First-principles data

When LaIrAs2 (space group R-3m) is calculated with PBEsol, the lattice constant a is 4.065 Å, the lattice constant c is 16.74 Å, the density is 10.00 g/cm³ and the mean distance to the nearest neighbour is 2.651 Å.
We ran r²SCAN on LaInSc2Te2 (space group P4mm) and found that its lattice constant a is 4.473 Å, its lattice constant c is 8.371 Å, its density is 5.937 g/cm³, its mean distance to the nearest neighbour is 3.038 Å and its mean distance from La to its 5 nearest neighbours is 3.390 Å.
When Rh2In2Sn (space group P-3m1) (under biaxial strain of -3% in the (0001) plane) is calculated with r²SCAN, the lattice constant a is 4.325 Å, the lattice constant c is 5.734 Å, the density is 9.905 g/cm³, the mean distance to the nearest neighbour is 2.696 Å, the shortest distance from Rh to its first shell of neighbours is 2.638 Å and the longest distance from Rh to its first shell of neighbours is 3.021 Å.
When Mg2GeO4 (space group Imma) (ε_[001] = +2%, uniaxial) is calculated with HSE06, the lattice constant a is 5.790 Å, the lattice constant b is 11.70 Å, the lattice constant c is 8.558 Å, the density is 4.245 g/cm³, the mean distance to the nearest neighbour is 1.862 Å and the shortest distance from Mg to its first shell of neighbours is 2.034 Å. Experiment gives unstrained Mg2GeO4 (olivine, Pnma) a density of 4.029 g/cm³ (single crystal, 298 K).
We ran HSE06 on β-cristobalite SiO2 (space group I-42d) (under biaxial strain of +1.5% in the (110) plane) and found that its lattice constant a is 5.047 Å, its lattice constant c is 7.437 Å, its density is 2.107 g/cm³, its mean distance to the nearest neighbour is 1.611 Å, its shortest distance from O to its first shell of neighbours is 1.611 Å and its longest distance from O to its first shell of neighbours is 1.611 Å. In the lab, unstrained SiO2 (amorphous, fused quartz fiber) shows a density of 2.2 g/cm³. In the lab, unstrained SiO2 (β-cristobalite, I-42d) shows a = 5.07, c = 7.17 Å.
We ran r²SCAN on Bi2WO6 (space group Aea2) and found that its lattice constant a is 5.496 Å, its lattice constant b is 16.56 Å, its lattice constant c is 5.518 Å, its density is 9.228 g/cm³, its mean distance to the nearest neighbour is 1.980 Å and its longest distance from O to its first shell of neighbours is 2.764 Å. Experimentally, Bi2WO6 (Aea2) has a = 5.461 Å (nanostructure, powder XRD, on the paper's own axes). Experimentally, Bi2WO6 (Pca21) has a density of 9.5 g/cm³.
When TiSnPtS6 (space group R3) (at 6 gigapascals) is calculated with r2SCAN+D3(BJ), the lattice constant a is 6.029 Å, the lattice constant c is 15.76 Å, the density is 5.563 g/cm³, the mean distance to the nearest neighbour is 2.398 Å, the shortest distance from S to its first shell of neighbours is 2.379 Å and the longest distance from S to its first shell of neighbours is 2.531 Å.
We ran r²SCAN on FrBaF3 (space group Pm-3m) and found that its lattice constant a is 5.073 Å, its density is 5.307 g/cm³, its mean distance to the nearest neighbour is 2.747 Å and its mean distance from Ba to its 6 nearest neighbours is 2.537 Å.
We ran HSE06 on In3GaAlSb5 (space group Cm) (at 4 gigapascals) and found that its lattice constant a is 14.63 Å, its lattice constant b is 4.409 Å, its lattice constant c is 10.80 Å, its density is 5.749 g/cm³, its mean distance to the nearest neighbour is 2.652 Å and its mean distance from the Sb site to its 4 nearest neighbours is 2.703 Å.
We ran r²SCAN on ZrNbAl4 (space group F-43m) and found that its lattice constant a is 7.363 Å, its density is 4.859 g/cm³, its mean distance to the nearest neighbour is 2.751 Å and its mean distance from Al to its 6 nearest neighbours is 2.603 Å.
We ran HSE06 on NbVO5 (space group P4/nmm) (at 9 gigapascals) and found that its lattice constant a is 6.630 Å, its lattice constant c is 3.946 Å, its density is 4.287 g/cm³, its mean distance to the nearest neighbour is 1.703 Å, its shortest distance from Nb to its first shell of neighbours is 1.762 Å and its longest distance from Nb to its first shell of neighbours is 1.960 Å.
We ran r²SCAN on Ag2HgGeS4 (space group I-42m) and found that its lattice constant a is 5.629 Å, its lattice constant c is 11.69 Å, its density is 5.533 g/cm³, its mean distance to the nearest neighbour is 2.357 Å and its mean distance from S to its 4 nearest neighbours is 2.476 Å. Experiment gives Ag2HgGeS4 (orthorhombic) a density of 5.629 g/cm³ (X-ray density).